| compound | experiment | theory | volume [Å³/atom] |
|---|---|---|---|
| fluorite-type NbH2 | volume 7.92 Å³/atom (diffraction) | r2SCAN | 7.8 |